First-principles data

high-temperature La2WO6; r2SCAN; stiffness coefficient c44 43.8 GPa; stiffness coefficient c55 59.9 GPa; stiffness coefficient c66 41.0 GPa
ordered Mg0.2Cd0.8Te (I-4m2); HSE06 + spin-orbit coupling; Seebeck coefficient along a at zero doping and T = 900 K -568 μV/K; c-axis Seebeck coefficient αc (undoped, T = 900 K) -695 μV/K
SrCu2O3 (Cmmm); r2SCAN; maximum phonon wavenumber 665 cm⁻¹; highest zone-center longitudinal optical phonon frequency 665 cm⁻¹; centroid of the phonon DOS 287 cm⁻¹; Debye temp. (from avg. phonon frequency) 551 K; largest phonon DOS gap 22 cm⁻¹; vibrational energy at 0 K 53.4 meV atom⁻¹ [measured: Debye temperature = 400 K (calorimetric, approximate value, low-temperature specific heat)]
β-Zn2P2O7 (C2/m); r2SCAN (remark: has imaginary modes); maximum imaginary frequency in the phonon spectrum (given as negative) -59 cm⁻¹; maximum phonon wavenumber 1223 cm⁻¹; highest zone-center longitudinal optical phonon frequency 1220 cm⁻¹
SrFe2OS2 (Pmmn); r2SCAN; one-dimensional rms displacement of Sr atoms at 0 K 0.044 Å; one-dimensional rms displacement of Fe atoms at 0 K 0.047 Å; one-dimensional rms displacement of O atoms at 0 K 0.060 Å; one-dimensional rms displacement of S atoms at 0 K 0.052 Å
BaSn2O3 (C2/c), holes; r2SCAN + spin-orbit coupling; maximum PF/τ at room temperature 10 ×10¹⁰ W/(m K² s); maximum PF/τ at 600 K 22 ×10¹⁰ W/(m K² s); maximum PF/τ at 900 K 36 ×10¹⁰ W/(m K² s)
AlVMoO6 (P42nm), 300 K; r2SCAN+U; median mean free path Λ of thermal energy carriers 31 nm; median vg (heat carriers) 4.3 km s⁻¹; median relaxation time of heat-carrying phonons 5.2 ps
BaAu2(SO4)4 (C2/m), electrons; HSE06 + spin-orbit coupling (remark: The electrons are so heavy that they may hop rather than move in bands, which the calculation assumes); Seebeck coefficient S at T = 600 K and doping concentration 1e+18 cm⁻³ -789 μV/K; Seebeck coefficient S at T = 600 K and doping concentration 1e+19 cm⁻³ -591 μV/K; Seebeck coefficient S at T = 600 K and doping concentration 1e+20 cm⁻³ -392 μV/K; Seebeck coefficient S at T = 600 K and doping concentration 1e+21 cm⁻³ -192 μV/K
Cd2GeAs4 (Pnma); HSE06 + spin-orbit coupling; intrinsic Seebeck coefficient at 600 K with DOS scattering -437 μV/K; intrinsic Seebeck coefficient at 900 K with DOS scattering -257 μV/K
RhGe (Pnma); r2SCAN; a-axis resistivity at room temperature 110 μΩ-cm; ρ (I ∥ b) at room temperature 21 μΩ-cm; c-axis resistivity at room temperature 62 μΩ-cm [measured: RhGe (P213): resistivity = 150 μΩ cm (300 K)]
ordered BaTe0.2Se0.8 (Immm); r2SCAN+rVV10; Ba-projected ⟨ωph⟩ 85 cm⁻¹; Te-projected ⟨ωph⟩ 92 cm⁻¹; Se-projected ⟨ωph⟩ 106 cm⁻¹
BaSrAg2P2 (P-3m1), holes; HSE06 + spin-orbit coupling; Seebeck coefficient S at room temperature and doping concentration 1e+18 cm⁻³ 382 μV/K; Seebeck coefficient S at room temperature and doping concentration 1e+19 cm⁻³ 196 μV/K; Seebeck coefficient S at room temperature and doping concentration 1e+20 cm⁻³ 60 μV/K
CuMn(PO4)2 (P21/m), 600 K; r2SCAN+U; median heat-carrier speed in the least thermally conductive direction 1.6 km s⁻¹; median lifetime of the phonons responsible for heat conduction along the hardest heat-flow direction 3.0 ps
Cu2PdO4 (P-1); r2SCAN (remark: without LO-TO splitting); top zone-centre optical mode 586 cm⁻¹
BaSrAuSb (F-43m), electrons; r2SCAN + spin-orbit coupling (remark: The undoped crystal's own electrons and holes change the coefficient by 10 μV/K or more up to 10¹⁹ per cm³ at 900 K, and the second set's often at heavier doping and lower temperature too. Those values hang on the gap, and on giving electrons and holes the same relaxation time. r2SCAN usually makes a gap too narrow. HSE06 gives these bands a gap of 0.85 eV); Seebeck coefficient S at room temperature and doping concentration 1e+18 cm⁻³ -499 μV/K; Seebeck coefficient S at room temperature and doping concentration 1e+19 cm⁻³ -304 μV/K; Seebeck coefficient S at room temperature and doping concentration 1e+20 cm⁻³ -132 μV/K; Seebeck coefficient S at room temperature and doping concentration 1e+21 cm⁻³ -52 μV/K
Sr(NH2)2 (I41/amd); r2SCAN (remark: has imaginary modes); highest polar LO phonon frequency 3461 cm⁻¹
α-quartz-type GaAsO4 (P3121), 300 K; r2SCAN; intragrain lattice thermal conductivity along a for a grain size of 100 nm 2.3 W/m-K; intragrain lattice thermal conductivity along b for a grain size of 100 nm 2.3 W/m-K; intragrain lattice thermal conductivity along c for a grain size of 100 nm 3.9 W/m-K
GeTe (Pnma), 600 K; r2SCAN+rVV10; median mean free path Λ of thermal energy carriers 9.3 nm; median vg (heat carriers) 1.5 km s⁻¹; median relaxation time of heat-carrying phonons 5.5 ps
Sr3Ga3N5 (P-1), holes; HSE06 + spin-orbit coupling; Seebeck coefficient S at T = 600 K and doping concentration 1e+18 cm⁻³ 685 μV/K; Seebeck coefficient S at T = 600 K and doping concentration 1e+19 cm⁻³ 487 μV/K; Seebeck coefficient S at T = 600 K and doping concentration 1e+20 cm⁻³ 292 μV/K; Seebeck coefficient S at T = 600 K and doping concentration 1e+21 cm⁻³ 118 μV/K
LiFeSi2O6 (P21/c); r2SCAN+U; Li-projected ⟨ωph⟩ 324 cm⁻¹; Fe-projected ⟨ωph⟩ 256 cm⁻¹; Si-projected ⟨ωph⟩ 590 cm⁻¹; O-projected ⟨ωph⟩ 512 cm⁻¹
AuOCl (R-3), 600 K; r2SCAN; lattice thermal conductivity (kL) 1.7 W/m-K; lattice thermal conductivity κl in the absence of isotopic disorder 1.7 W/m-K; κph with boundary scattering for 100 nm grains 1.2 W/m-K; phonon thermal diffusivity Dph 0.85 mm²/s; volumetric specific heat at constant volume 2.02 MJ/(m³ K); heat-capacity-weighted anharmonic linewidth (% of frequency) 2.7
BaTeS3 (Pnma), holes; HSE06 + spin-orbit coupling; Seebeck coefficient S at T = 600 K and doping concentration 1e+18 cm⁻³ 706 μV/K; Seebeck coefficient S at T = 600 K and doping concentration 1e+19 cm⁻³ 508 μV/K; Seebeck coefficient S at T = 600 K and doping concentration 1e+20 cm⁻³ 312 μV/K; Seebeck coefficient S at T = 600 K and doping concentration 1e+21 cm⁻³ 131 μV/K
Cs3(B12H12)Br (R-3m), electrons; r2SCAN + spin-orbit coupling; maximum power factor per unit relaxation time (PF/τ) for Seebeck magnitudes ≥ 100 μV/K at room temperature 2.7 ×10¹⁰ W/(m K² s); maximum power factor per unit relaxation time (PF/τ) for Seebeck magnitudes ≥ 100 μV/K at 600 K 12 ×10¹⁰ W/(m K² s); maximum power factor per unit relaxation time (PF/τ) for Seebeck magnitudes ≥ 100 μV/K at 900 K 31 ×10¹⁰ W/(m K² s)
Sr2CaP2 (Cmc21); r2SCAN and r2SCAN+rVV10; ε∞ 6.37; ionic contribution to the dielectric constant 8.00; refr. index 2.52; Δn 0.030; reflectivity below the band gap 0.187; electronic polarizability αe 22.8 Å³ per formula unit